Simulation summary

compound, space group, theory, volume per atom [Å^3/atom], measured
NaSn(CO3)(PO4), "P21/m, monoclinic", r2SCAN, 13.5, -
samarium zinc germanide (Sm2Zn6Ge3), "P-62m, hexagonal", r2SCAN, 18.2, volume 18.48 Å³/atom (diffraction)
C10S2Cl6, "Pc, monoclinic", r2SCAN+rVV10, 16.8, -
plutonium ruthenium antimonide (PuRuSb), "P-62m, hexagonal", r2SCAN, 21.2, -
tantalum molybdenum gallium carbide (TaMoGaC), "P-3m1, trigonal", r2SCAN, 13.7, -
indium gallium neptunium iodide (InGa2NpI6), "R3, rhombohedral", r2SCAN+U, 44.0, -
FePd8Au3 intermetallic, "P-1, triclinic", r2SCAN, 15.4, -
ZrVPd6 intermetallic, "P4/mmm, tetragonal", r2SCAN, 15.3, -
MgGa6 intermetallic, "P4/nbm, tetragonal", r2SCAN, 18.7, -
vanadium germanide (V7Ge), "I4/mmm, tetragonal", r2SCAN, 13.5, -
V4Mn3Ni, Pmmm, r2SCAN, 13.0, -
dysprosium zinc sulfide (Dy2ZnS4), "Pnma, orthorhombic", r2SCAN, 23.9, -
BaCa7Mg5 intermetallic, "Imm2, orthorhombic", r2SCAN, 36.0, -
Sr2AuIn6, P-3m1, r2SCAN, 27.0, -
thorium cobalt carbide (ThCoC2), "Amm2, orthorhombic", r2SCAN, 13.1, -
La2Ni16Cu intermetallic, "R3m, rhombohedral", r2SCAN, 12.8, -
NaCuZrTeSe2, Cmcm, r2SCAN, 24.3, -
SrGa2GeO6, "C2/c, monoclinic", r2SCAN, 14.2, -
CaIrSn, P-62m, r2SCAN, 21.4, -
Ba2AgIn3Al4 intermetallic, "P-4m2, tetragonal", r2SCAN, 25.8, -
C14H20CaO2, "Fdd2, orthorhombic", r2SCAN+rVV10, 8.8, -
palladium indium sulfide (Pd5InS), "P4/mmm, tetragonal", r2SCAN, 15.8, -
W5Pt3 intermetallic, "Cmmm, orthorhombic", r2SCAN, 15.4, -
UCm2N4, "Pbam, orthorhombic", r2SCAN, 14.9, -